Simulation summary

Bi2TeO6 (space group Aea2) (+0.75% biaxial strain parallel to (001)) was studied in HSE06, where its calculated electronic band gap equals 2.71 eV.
In the lab, FeCoPdNi (alloy, Fm-3m) shows a saturation moment per atom of 1.453 μB (50 K, isothermal magnetization). FeCoPdNi (space group P2/m) was studied in WC, where its magnetic moment equals 1.38 μB per atom.
Within MACE-MPA-0 (machine-learned potential), 4H-GeC (space group P63mc) (-4.5% uniaxial strain along [0001], other dimensions held) is found to have an E_strain of 30.92 meV/atom and a tension-positive uniaxial stress of -18.46 GPa.
GaAu2Te3 (space group Cc) was studied in MACE-MPA-0 (machine-learned potential), where its wavenumber of the lowest-lying optical phonon at the Brillouin zone centre (negative if imaginary) equals 22.89 cm⁻¹.
Within SCAN, SnSiO4 (space group F-43m) is found to have a calculated direct band gap of 3.747 eV.
Within rMS-RPBEl, Mg2HfGeO6 (space group R3) (R3 order with 23% unlike pairs) (remark: doubtful: it includes the strain energy of another functional's geometry) is found to have an enthalpy of formation of -2.43 eV per atom.
Within PBEsol, MnCo2 (space group I4/mcm) is found to have an enthalpy of formation of 0.30 eV per atom.
Within PBEsol+DMFT, Mn2CoInN (space group P4/mmm) is found to have a calculated electronic band gap of 0.00 eV.
Within HSE06, Li6TaBiO8 (space group Fmm2) (-1% uniaxial strain along [010]) is found to have a maximum first-shell bond length around bismuth of 2.185 Å and an average lateral strain of 0.244 %.
Cr2Mn4Al3 (space group P-3m1) was studied in PET-OMat-S (machine-learned potential), where its enthalpy of formation equals -0.18 eV per atom.
Within HISS+SOC, Ga2Ir4Ba4SiGe (space group I4mm) is found to have a calculated electronic band gap of 0.00 eV.
Within HSE06, ReLi4Cs2O6 (space group P-3m1) (using the Cs2Li4UO6 cell parameters) (remark: doubtful: two programs disagree under PBEsol) is found to have a largest local spin magnetic moment μ_spin of 0.457 μ_B.